With r2SCAN, we obtain for nitrogen-site carbon next to a nitrogen-site vacancy in hexagonal BN a binding energy (positive if bound) for C_{N}^{0} + V_{N}^{1+} -> (C_{N}–V_{N})^{1+} of 0.29 eV. Calculations on MnLiCsCl4 [P2_1/m] with r²SCAN + spin-orbit coupling yield an orbital magnetic moment of manganese with spins along [−0.62 0 1] of 0.006 μ_B and a Mn orbital moment for magnetization along the b axis of 0.005 μ_B. Calculations on LiB6C [Amm2] with HSE06 + spin-orbit coupling yield a relaxation-time-normalized electrical conductivity of the undoped crystal at 900 K of 8.3e-06 ×10¹⁸ per Ω m s. With r2SCAN, we obtain for Cu2YO4 [I4_1/a] an AFM–PM transition temperature T_N of 26 K, a mean-field critical temperature of 38 K, a Curie–Weiss temperature of 13 K, a max. magnon speed of 7.0 km/s and a magnon velocity (minimum) of 4.0 km/s. With r²SCAN with HSE06 band edges, we obtain for a tin-site vacancy in rutile SnO2 (defect formation energy minimized over growth conditions) a formation energy at the VBM for charge state +2 of 7.22 eV. With r2SCAN, we obtain for GeO2 [Ama2] (at 300 K) a lattice thermal conductivity κ_L in the a direction of 6.4 W/(m K), a lattice thermal conductivity along [010] of 5.6 W/(m K) and a lattice thermal conductivity along [001] of 12 W/(m K). Experimentally, GeO2 (P42/mnm) has a thermal conductivity of 52.9 W/(m K) (film, 1100 nm, along c, 300 K, time-domain thermoreflectance). With r2SCAN, we obtain for PtRhFeW [I-4m2] a main component V_zz of the EFG tensor at Pt of -2.13 ×10²¹ V/m² and an asymmetry parameter η of the Pt EFG tensor of 0.00. Calculations on OsK2Rb3O6 [C2/m] with r2SCAN yield a size of the Os NMR quadrupolar coupling C_Q of 407 MHz and a highest zero-field quadrupole resonance frequency of the Os nuclei of 203 MHz. With GW (G₀W₀@r²SCAN), we obtain for RhScTe [F-43m] a calculated direct band gap of 0.78 eV, a calculated E_g^SOC of 0.71 eV and a calculated minimum direct band gap with spin-orbit coupling of 0.71 eV. With r2SCAN, we obtain for Ga4AuCu [P4/mmm] a main component V_zz of the EFG tensor at Au of -7.64 ×10²¹ V/m², an asymmetry parameter η of the Au EFG tensor of 0.00, a size of the Au NMR quadrupolar coupling C_Q of 101 MHz and a highest zero-field quadrupole resonance frequency of the Au nuclei of 50.5 MHz. With r2SCAN, we obtain for V4CaO10 [Pmm2] an enthalpy of formation of -2.7 eV/atom. Calculations on PdIrV2 [P4/mmm] with r²SCAN + spin-orbit coupling yield a magnetocrystalline anisotropy constant of 0.99 MJ/m³ and a magnetocrystalline energy of 0.17 meV per magnetic atom. Calculations on interstitial Ge in Sr3GeO5 [P4/ncc] (in the growth that favours it most) with r²SCAN with HSE06 band edges (remark: further charges may be stable) yield a formation energy at the VBM for charge state +3 of -1.79 eV and a formation energy at the VBM for charge state +2 of -1.03 eV. With r2SCAN, we obtain for PtV5 [C2/m] a main component V_zz of the EFG tensor at Pt of 28.1 ×10²¹ V/m² and an asymmetry parameter η of the Pt EFG tensor of 0.11. Calculations on TaRhBaO6 [P312] with r²SCAN shifted to the HSE06 gap yield a direct absorption coefficient at 589 nm of 6.1 per μm. With r2SCAN, we obtain for SnHgBa [P6_3/mmc] a main component V_zz of the EFG tensor at Hg of 43.7 ×10²¹ V/m² and an asymmetry parameter η of the Hg EFG tensor of 0.00.